Calculated properties

Task: estimate the GGA-PBEsol result for wurtzite cadmium(II) telluride (space group P6_3mc) (remark: without LO-TO splitting).
Answer: highest zone-center phonon frequency 145 cm-1
When CdTe (F-43m) is measured, the highest zone-centre phonon is 141 cm⁻¹ (Raman scattering).

Task: estimate the GGA-PBE result for HgZnS2 (space group P3m1) (remark: without LO-TO splitting).
Answer: highest zone-center phonon frequency 308 cm-1

Q: What does DFT-LDA give for stishovite (silicon(IV) oxide) (space group P4_2/mnm) (remark: without LO-TO splitting)?
A: The highest zone-center phonon frequency is 945 cm-1.
In experiments on it, the highest zone-centre phonon is 967 cm⁻¹ (rutile (stishovite), Raman scattering).

Task: estimate the GGA-PBEsol result for LaIn3 (space group Pm-3m) (remark: without LO-TO splitting).
Answer: highest zone-center phonon frequency 145 cm-1

Q: What does DFT-LDA give for half-Heusler TiNiGe (remark: without LO-TO splitting)?
A: The highest zone-center phonon frequency is 296 cm-1.

Q: What does PET-OMAD-S (machine-learned potential) give for rhombohedral tetraaluminium tricarbide (space group R-3m) (at 5 GPa) (remark: without LO-TO splitting)?
A: The highest zone-center phonon frequency is 873 cm-1.
In the lab, Al4C3 (R-3m) at ambient pressure shows a highest zone-centre phonon of 864.4 cm⁻¹ (powder, Raman).

Q: What does GFN1-xTB (tight binding) give for zinc-blende SiGe (-2.4% biaxial strain in the (001) plane, other dimensions held) (remark: without LO-TO splitting)?
A: The highest zone-center phonon frequency is 365 cm-1.
In experiments on Si0.5Ge0.5 (diamond-type random alloy, Fd-3m), the highest zone-centre phonon is 490 cm⁻¹ (film, 300 K, Raman scattering).

Task: estimate the GGA-PBEsol result for θ-Al2Cu (at 1.5 GPa) (remark: without LO-TO splitting).
Answer: highest zone-center phonon frequency 333 cm-1